* wurtzite zinc monoxide (space group P6_3mc): DFT (PBEsol) average volume per atom 12 A^3/atom [expt.: volume 11.90 Å³/atom (293 K, diffraction)]
* intermetallic CoNiAl2 (space group P2_1): DFT (PBE) average volume per atom 12 A^3/atom
* tantalum vanadium carbide Ta2VC3 (space group I4/mmm): PET-OMat-S (machine-learned potential) average volume per atom 11 A^3/atom
* ordered Al0.5In1.5O3 (space group R3): DFT (PBE) average volume per atom 12 A^3/atom
* intermetallic Au3Ag (space group C2/m): EAM (force field) average volume per atom 17 A^3/atom
* ordered Hf0.5Ti0.5Si2 (space group Amm2): DFT (PBE) average volume per atom 15 A^3/atom
* chalcopyrite cadmium germanium diarsenide: DFT (PBEsol) average volume per atom 25 A^3/atom
* ordered Hg0.5Zn0.5S0.5Se0.5 (space group P3m1): r2SCAN+rVV10 average volume per atom 24 A^3/atom
* ScAlSi2O7 (space group C2): r2SCAN meta-GGA average volume per atom 10 A^3/atom
* scandium orthoaluminate perovskite: MACE-MPA-0 (machine-learned potential) average volume per atom 10 A^3/atom [expt.: volume 9.30 Å³/atom (293 K, diffraction)]
* ordered Si1.5Ge1.5N4 (space group Pm): DFT (PBE) average volume per atom 12 A^3/atom
* RbAlO2 (rubidium aluminate) (space group Pna2_1): DFT (PBE) average volume per atom 16 A^3/atom [expt.: RbAlO2 (Fd-3m): volume 15.47 Å³/atom (diffraction)]